First-principles data

Experimentally, PbCrO4 (P21/c) has a band gap of 2.3 eV. r²SCAN gives monoclinic lead chromate (PbCrO4) in P2_1/c a calculated bandgap of 2.0 eV.
As measured, RbI (Fm-3m) has an optical gap of 5.7 eV (lowest absorption peak). RPBE predicts that rock-salt RbI in Fm-3m has a calculated bandgap of 3.9 eV.